Calculated properties

| compound | symmetry | case | functional | remark | ω_max(Γ) [1/cm] | experimental value |
|---|---|---|---|---|---|---|
| SnF2 | Fm-3m | - | PBEsol | without LO-TO splitting | 228 | - |
| NbP | I41md | -3% uniaxial deformation along [110] | r²SCAN | without LO-TO splitting | 393 | unstrained NbP (I41md): highest zone-centre phonon = 391 cm⁻¹ (single crystal, Raman at room temperature) |
| hexagonal CdSe | - | +2.4% isotropic strain within the (0001) plane | PET-OMAD-S (machine-learned potential) | without LO-TO splitting | 181 | - |
| ordered Si0.5Ge0.5 | P21/m | +2% isotropic strain within the (001) plane | GFN1-xTB (tight binding) | without LO-TO splitting | 402 | Si0.5Ge0.5 (diamond-type random alloy, Fd-3m): highest zone-centre phonon = 490 cm⁻¹ (film, 300 K, Raman scattering) |
| InSbSe3 | R3m | +0.75% biaxial strain in the (0001) plane | MACE-MPA-0+D3(BJ) (machine-learned potential) | without LO-TO splitting | 213 | - |
| RuSe2 | Pnnm | - | PET-MAD-S 1.6 (machine-learned potential) | without LO-TO splitting | 277 | - |
| InAl2 | P-3m1 | - | SevenNet-l3i5 (machine-learned potential) | doubtful: it relaxed to a cell whose proportions differ from the given one's by over 8%; without LO-TO splitting | 221 | - |
| B20 CoGe | P213 | - | r²SCAN | without LO-TO splitting | 301 | - |
| rock-salt CdS | Fm-3m | - | r²SCAN | without LO-TO splitting | 140 | CdS (F-43m): highest zone-centre phonon = 246 cm⁻¹ (film, 4.1 nm, 100 K, in situ resonant Raman) |
| TiNb3Ru8 | P-4m2 | - | MACE-MPA-0 (machine-learned potential) | without LO-TO splitting | 288 | - |
| lonsdaleite (C) | P63/mmc | -2% biaxial strain in the (0001) plane | MACE-MPA-0 (machine-learned potential) | without LO-TO splitting | 1262 | unstrained C (diamond, Fd-3m): highest zone-centre phonon = 1332 cm⁻¹ (single crystal, T2g, Raman) |
| ordered Ba0.5Sr0.5RuO3 | Imm2 | - | MACE-MPA-0 (machine-learned potential) | without LO-TO splitting | 568 | - |